Calculated properties

We ran PET-MAD-S 1.6 (machine-learned potential) on CaCd<sub>2</sub>P<sub>2</sub> [P-3m1, no. 164] and found that its volume is 22.4 Å³ per atom. When CaCd2P2 (P-3m1) is measured, the volume is 22.28 Å³/atom (diffraction).
When Tl3PoF [Pm-3m] is calculated with DFT (LDA), the shear modulus (Hill average) is 17.02 GPa, the Young's modulus (Hill average) is 45.16 GPa, the elastic constant C11 is 81.07 GPa, the elastic constant C12 is 24.53 GPa, the elastic constant C44 is 11.97 GPa and the Poisson's ratio (Hill average) is 0.327.
When Hf<sub>3</sub>In [P6<sub>3</sub>/mmc, no. 194] is calculated with DFT-PBEsol (remark: doubtful: two programs disagree under PBEsol), the extinction coefficient at 589 nm is 2.722.
We ran hybrid DFT (HSE06) on rh-In<sub>2</sub>O<sub>3</sub> (-1.5% uniaxial strain along [1-100]) (remark: doubtful) and found that its hole mass (harmonic mean over directions) is 1.431 m_e.
When Cu<sub>2</sub>CdSnSeTe<sub>3</sub> [P1, no. 1] is calculated with MACE-MPA-0 (machine-learned potential), the bulk modulus is 42 GPa.
When dimorphite (As<sub>4</sub>S<sub>3</sub>) (-0.5% biaxial strain in the (001) plane) is calculated with DD-r2SCANH, the calculated band gap is 3.53 eV.
When CrCo<sub>4</sub>Ga<sub>3</sub> [P4/mmm, no. 123] (at 16 GPa) is calculated with TASK, the density of states within about 0.2 eV of the Fermi level is 0.499 states/eV per atom, the spin polarisation near the Fermi level is 57.32 % and the largest spin moment on one atom is 2.022 μB.
We ran GW (G₀W₀@PBEsol) on 4H-GeC (-3% uniaxial strain along [0001]) and found that its calculated smallest direct gap is 3.739 eV.
When ordered Hg<sub>0.25</sub>Zn<sub>0.75</sub>Se<sub>0.125</sub>S<sub>0.125</sub>Te<sub>0.75</sub> [Cm, no. 8] is calculated with Stillinger-Weber (force field), the bulk modulus is 54 GPa.
We ran DFT-PBEsol on Y<sub>2</sub>ScNi<sub>9</sub> [R-3m, no. 166] (at 4.5 GPa) and found that its calculated band gap is 0.00 eV.
When MoW6Al [R-3m] is calculated with optB88-vdW, the volume is 15.9 Å³ per atom.
We ran PET-OMat-S (machine-learned potential) on AgCu<sub>4</sub>NiBi<sub>2</sub> [Pm, no. 6] (remark: without LO-TO splitting) and found that its top optical phonon is 207 cm⁻¹.
We ran hybrid DFT (HSE06) on VSnS<sub>3</sub>Se [Ima2, no. 46] (+1% biaxial strain in the (001) plane) (remark: doubtful: the cells may be in different spin or electronic states, so their differences needn't come from the stated change) and found that its density of states within about 0.4 eV of the Fermi level is 0.231 states/eV per atom, its spin polarisation near the Fermi level is 44.49 % and its largest spin moment on one atom is 1.310 μB.
We ran EAM (force field) on Cu<sub>7</sub>Au [P-6m2, no. 187] and found that its bulk modulus is 118 GPa.
We ran DFT (r2SCAN) on LaRuSi<sub>2</sub> [Cmcm, no. 63] and found that its volume is 19.4 Å³ per atom.
We ran DFT-PBEsol on ordered ScBiTe<sub>0.5</sub>Se<sub>0.5</sub> [P4mm, no. 99] and found that its density of states within about 0.2 eV of the Fermi level is 0.161 states/eV per atom.